DFT results

| Crystal | Space group | experimental value | Method | Resistivity ρ at 300 K [micro-ohm cm] |
|---|---|---|---|---|
| GaAgW | P4/nmm, #129 | - | PBEsol | 33.8 |
| Ir2YLaB2N2 | P4mm, #99 | - | PBEsol | 32.6 |
| PdTe | Cmcm, #63 | PdTe (NiAs-type hexagonal, P63/mmc): resistivity 61.7 μΩ cm (single crystal, 300 K, four-probe resistivity) | r2SCAN | 19.1 |
| Y2Ga2Se | R-3m | - | r2SCAN | 31.8 |